First-principles data

* monoclinic Cu₂HgSiS₃Se (No. 8): PBEsol (remark: without LO-TO splitting) top optical phonon 487 cm⁻¹
* monoclinic ordered Sr₀.₅Ca₁.₅Ge₃ (No. 6): HISS calculated band gap 0.0 eV
* monoclinic Co₃CuAl₄ (No. 10), +2.4% uniaxial strain along [001]: PBEsol density of states within about 0.2 eV of the Fermi level 0.556 states/eV per atom, energy relative to the unstrained cell 4.945 meV/atom, uniaxial stress, positive in tension 5.713 GPa
* rhombohedral TaS₂ (No. 166): r2SCAN+D3(BJ) volume 20 Å³ per atom [lab value: TaS2 (Fmm2): volume = 35.06 Å³/atom (diffraction)]